{"compound": "PtHfS4", "space_group": "P2/m, no. 10", "system": "+1.6% biaxial strain in the (001) plane", "method": "GLLB-SC", "harmonic mean of the directional hole effective masses [m0]": 0.577}
{"compound": "NaReO4 (sodium perrhenate)", "space_group": "I41/amd, no. 141", "method": "MACE-MPA-0 (machine-learned potential)", "elastic constant C11 [GPa]": 38.63, "elastic constant C12 [GPa]": 8.52, "elastic constant C13 [GPa]": 28.91, "elastic constant C33 [GPa]": 44.60, "elastic constant C44 [GPa]": -22.65}
{"compound": "B2 CuPd", "method": "PBE", "remark": "doubtful", "density of states within about 0.2 eV of the Fermi energy [states/eV per atom]": 0.676}
{"compound": "Sn3ZnO4", "system": "sheet", "method": "PBE", "remark": "doubtful", "electron affinity (EA) [eV]": 2.48}
{"compound": "ordered In0.5Al0.5Sb", "space_group": "P-4m2, no. 115", "method": "LDA", "θD from the mean sound velocity [K]": 235.4}
{"compound": "Mn2SrAs2", "space_group": "P-3m1, no. 164", "system": "+1.6% biaxial strain in the (0001) plane", "method": "PBE", "a-axis lattice constant [Å]": 4.289, "lattice parameter c [Å]": 7.223, "density [g/cm^3]": 5.013, "mean nearest-neighbour (NN) spacing [Å]": 2.589, "shortest Sr–X distance (X in the first shell) [Å]": 3.176, "largest Sr–ligand distance in the first coordination shell [Å]": 3.176, "measured": "unstrained Mn2SrAs2 (trigonal CaAl2Si2-type, P-3m1): a = 4.296, c = 7.3 Å (300 K, hexagonal setting, powder XRD Rietveld)"}
{"compound": "ZrCoBi", "space_group": "F-43m", "method": "PBEsol", "remark": "without LO-TO splitting", "highest Γ-point phonon frequency [cm-1]": 223}
{"compound": "ordered Cd3P0.5As1.5", "space_group": "R-3m, no. 166", "method": "HSEsol", "calculated band gap [eV]": 0.00}
{"compound": "BN (boron nitride)", "space_group": "P63/mmc, no. 194", "system": "+2% biaxial strain in the (0001) plane", "method": "vdW-DF-cx", "strain energy Es [meV atom⁻¹]": 22.48, "average in-plane stress (tensile positive) [GPa]": 19.78}
{"compound": "ScBi2SbSe2Te4", "system": "nanosheet, +6% biaxial strain in its plane", "method": "GLLB-SC", "electron effective mass m* [m0]": 0.22}
{"compound": "LiMg14SbO16", "space_group": "P4/mmm", "method": "SevenNet-l3i5 (machine-learned potential)", "cell volume per atom [Å3/atom]": 10.1}
{"compound": "Hf3MoTi2N6", "space_group": "C2/m", "method": "r2SCAN", "formation energy from the elements [eV/atom]": -1.71}
{"compound": "B1 chromium nitride", "system": "-3% uniaxial strain along [111]", "method": "r2SCAN", "remark": "not the ground state; doubtful: the average over energy may be far from the value at the Fermi level itself, and can even change the other way", "density of states within about 0.2 eV of the Fermi energy [states/eV per atom]": 0.407}
{"compound": "Sn", "space_group": "Ia-3", "method": "PBEsol", "remark": "doubtful: it includes the strain energy of another functional's geometry", "relative energy E_rel (reference: P63/mmc structure) [meV atom⁻¹]": 54.75}
{"compound": "InGa2N3", "space_group": "R3, no. 146", "method": "PET-MAD-S 1.6 (machine-learned potential)", "formation energy from the elements [eV/atom]": -0.44}
{"compound": "GeSb2Se4", "system": "nanosheet", "method": "PBEsol", "remark": "doubtful", "VBM depth below vacuum [eV]": 4.84}
{"compound": "Pb2MnWO6", "space_group": "R-3m", "method": "r2SCAN", "maximum spin magnetic moment on a single atom [μ_B]": 4.500}
{"compound": "ReWSe2Te2", "space_group": "P3m1, no. 156", "method": "rVV10", "density of states within about 0.2 eV of the Fermi energy [states/eV per atom]": 0.551, "spin polarization around the Fermi energy [%]": 37.91, "maximum spin magnetic moment on a single atom [μ_B]": 0.495}
{"compound": "GaInBSb3", "space_group": "Imm2, no. 44", "method": "PET-MAD-S 1.6 (machine-learned potential)", "θD from the mean sound velocity [K]": 254.7}
{"compound": "L12 Co3Pd", "method": "WC", "density of states within about 0.2 eV of the Fermi energy [states/eV per atom]": 1.111, "average band velocity magnitude at EF [10⁵ m/s]": 3.242, "spin polarization around the Fermi energy [%]": -72.66, "maximum spin magnetic moment on a single atom [μ_B]": 1.772}
{"compound": "ordered PdGe0.5Si0.5", "space_group": "Pmn21, no. 31", "system": "+1% uniaxial strain along [010]", "method": "PBE", "a-axis lattice constant [Å]": 3.447, "b [Å]": 5.875, "lattice parameter c [Å]": 6.265, "density [g/cm^3]": 8.208, "mean nearest-neighbour (NN) spacing [Å]": 2.502, "shortest Si–X distance (X in the first shell) [Å]": 2.457}
{"compound": "Zr2CN", "space_group": "Pnnm", "method": "PBEsol", "density of states within about 0.4 eV of the Fermi energy [states/eV per atom]": 0.342, "relative energy vs. Pm ordering [meV atom⁻¹]": 7.062}
{"compound": "rutile TiO2", "space_group": "P42/mnm", "system": "+1.5% shear strain between [100] and [001]", "method": "GFN1-xTB (tight binding)", "electron effective mass m* [m0]": 1.15, "measured": "unstrained TiO2 (anatase, I41/amd): electron mass 1 m_e (approximate)"}
{"compound": "Cr", "space_group": "Im-3m", "method": "PBEsol", "density of states within about 0.2 eV of the Fermi energy [states/eV per atom]": 0.688, "average band velocity magnitude at EF [10⁵ m/s]": 5.368, "G_VRH [GPa]": 143.7, "Young's modulus (Voigt–Reuss–Hill average) [GPa]": 368.8, "elastic constant C11 [GPa]": 549.1, "elastic constant C12 [GPa]": 150.9, "measured": "shear modulus 121 GPa (treated as isotropic solid), Young's modulus 290 GPa (bcc, 293 K), C11 339.8 GPa (bcc, 298 K), C12 66 GPa (single crystal)"}
{"compound": "FeCd2AgTe4", "space_group": "Cm, no. 8", "system": "+3% biaxial strain in the (001) plane", "method": "r2SCAN", "total magnetic moment per atom [μB per atom]": 0.55}
{"compound": "Sc2In3AlN6", "space_group": "Cm", "system": "-3.6% biaxial strain in the (001) plane, other dimensions held", "method": "MACE-MPA-0 (machine-learned potential)", "strain energy Es [meV atom⁻¹]": 46.97, "average in-plane stress (tensile positive) [GPa]": -19.95}
{"compound": "MgSr4Li", "space_group": "I422, no. 97", "system": "-1.5% biaxial strain in the (100) plane", "method": "MACE-MPA-0 (machine-learned potential)", "strain energy Es [meV atom⁻¹]": 1.477, "average in-plane stress (tensile positive) [GPa]": -0.371}
{"compound": "ordered Al0.5Ga0.5Sb0.5As0.5", "space_group": "Cm, no. 8", "method": "PBEsol+D3(BJ)", "remark": "doubtful: it includes the strain energy of another functional's geometry", "formation energy from the elements [eV/atom]": -0.14}
{"compound": "α-cesium chloride", "space_group": "Pm-3m, no. 221", "system": "-0.75% biaxial strain in the (001) plane", "method": "HSE06", "calculated smallest direct gap [eV]": 6.744, "measured": "unstrained CsCl (CsCl type, Pm-3m): band gap 8.3 eV (mostly low-temperature values)"}
{"compound": "rutile zinc fluoride", "method": "PBE", "εs": 8.6}
{"compound": "GeSnSTe", "space_group": "P4/mmm", "system": "at 4 GPa", "method": "vdW-DF-C09", "cell volume per atom [Å3/atom]": 24.7}
{"compound": "PaOBr3 (protactinium oxytribromide)", "space_group": "C2/m, no. 12", "system": "+2.4% shear strain between [100] and [010]", "method": "CHGNet 0.3.0+D3(BJ) (machine-learned potential)", "strain energy Es [meV atom⁻¹]": 0.083, "shear stress τ [GPa]": 0.038}